First-principles data

B3LYP run on Cs2ZnSn3Se8 in P212121 (remark: it relaxed far from the starting structure) finished: lattice parameter a = 8.047 Å, cell parameter along the b axis = 14.584 Å, c-axis lattice parameter = 19.280 Å [experimental value: a = 7.815, b = 12.653, c = 18.375 Å (293 K, diffraction, on the paper's own axes)]
AM05 run on Mn3Sn in P63/mmc finished: C33 = 318 GPa, C44 = 35.4 GPa, C66 = 89.3 GPa [experimental value: C33 165.3 GPa (hexagonal kagome, antiferromagnetic, single crystal, 300 K, resonant ultrasound spectroscopy), C44 52 GPa (hexagonal kagome, antiferromagnetic, single crystal, 300 K, resonant ultrasound spectroscopy), C66 50.8 GPa (hexagonal kagome, antiferromagnetic, single crystal, 300 K, resonant ultrasound spectroscopy)]
B3LYP run on BaPd(IO3)4 in P1 finished: lattice parameter a = 6.108 Å, cell parameter along the b axis = 7.584 Å, c-axis lattice parameter = 8.348 Å, α = 105.39 degrees, unit-cell angle β = 95.97 degrees, unit cell angle ∠(a, b) = 112.06 degrees
rev-vdW-DF2 run on hcp holmium in P63/mmc finished: lattice parameter a = 3.548 Å, c-axis lattice parameter = 5.520 Å [experimental value: a = 3.578, c = 5.618 Å (hcp, 297 K)]
r2SCAN+rVV10 run on marcasite-type RuSb2 in Pnnm finished: cohesive energy = 4.39 eV per atom
r2SCANh run on Mn3Ta2O8 in I41/a finished: enthalpy of formation = -2.65 eV per atom
DFT-PBE run on LuNi in Pnma finished: lattice parameter a = 6.951 Å, cell parameter along the b axis = 4.064 Å, c-axis lattice parameter = 5.350 Å
DFT (LDA) run on barium nickel tantalate in P-3m1 finished: spin magnetic moment of Ni = 1.54 Bohr magnetons
BEEF-vdW run on alpha-Sr3(PO4)2 in R-3m finished: lattice parameter a = 5.475 Å, c-axis lattice parameter = 20.093 Å [experimental value: a = 5.378, c = 19.754 Å (diffraction)]
LAK run on corundum-type vanadium sesquioxide finished: C33 = 339 GPa, C44 = 109 GPa, C66 = 99.4 GPa [experimental value: C33 332 GPa (trigonal, single crystal, 293 K, ultrasonic), C44 80 GPa (high-temperature metallic phase, 273 K)]
MS2 run on rock-salt barium sulfide in Fm-3m finished: incompressibility = 45 GPa [experimental value: bulk modulus 39.42 GPa (powder)]
AM05 run on Co2Al5 in P63/mmc finished: longitudinal sound speed = 7.65 km s⁻¹, transverse speed of sound = 4.54 km s⁻¹, θD = 628 K [experimental value: Debye temperature 601 K (single crystal, calorimetric, relaxation calorimetry)]
optB86b-vdW run on wolframite-type zinc tungstate finished: shear modulus of a randomly oriented polycrystal = 53.5 GPa, effective isotropic Young modulus Y = 144 GPa, isotropic Poisson's ratio = 0.342, C11 = 223 GPa, C12 = 107 GPa, C13 = 117 GPa
revTPSS run on ErBiW2O9 in Pnma finished: enthalpy of formation = -2.29 eV per atom
DFT (r2SCAN) run on cubic Laves phase GdPt2 finished: enthalpy of formation = -1.13 eV per atom [experimental value: formation enthalpy -299.9 kJ/mol (powder, direct synthesis calorimetry)]
r2SCAN0 run on monoclinic lanthanum phosphate finished: incompressibility = 121 GPa [experimental value: bulk modulus 117 GPa (polycrystal)]
revPBE run on orthorhombic gadolinium manganite finished: longitudinal sound speed = 5.37 km s⁻¹, transverse speed of sound = 2.90 km s⁻¹, θD = 416 K [experimental value: Debye temperature 474 K (orthorhombic, 300 K)]
optB88-vdW run on delafossite palladium cobaltate finished: enthalpy of formation = -1.07 eV per atom
vdW-DF-cx run on C14 HfMn2 in P63/mmc finished: lattice parameter a = 4.836 Å, c-axis lattice parameter = 8.046 Å [experimental value: a = 5.007, c = 8.237 Å (MgZn2 type (C14))]
PBE+D3 run on alpha-manganese(III) oxide in Pbca (remark: D3 may have made this false) finished: lattice parameter a = 9.412 Å, cell parameter along the b axis = 9.446 Å, c-axis lattice parameter = 9.381 Å [experimental value: a = 9.412, b = 9.418, c = 9.423 Å (diffraction, on the paper's own axes)]
SCAN run on B1 hafnium carbide finished: average volume per atom = 12.3 Å^3/atom
DFT-PBEsol run on KDP-type ammonium dihydrogen arsenate finished: enthalpy of formation = -0.98 eV per atom [experimental value: formation enthalpy -1052 kJ/mol, or -0.9086 eV/atom (298 K)]
PBE0 run on AlB2-type manganese diboride finished: enthalpy of formation = -0.21 eV per atom [experimental value: formation enthalpy -94.2 kJ/mol, or -0.325 eV/atom (298 K)]
revTPSS run on NiO in Fm-3m finished: spin magnetic moment of Ni = 1.46 Bohr magnetons [experimental value: ordered moment 1.8 μB (for Ni, antiferromagnetic)]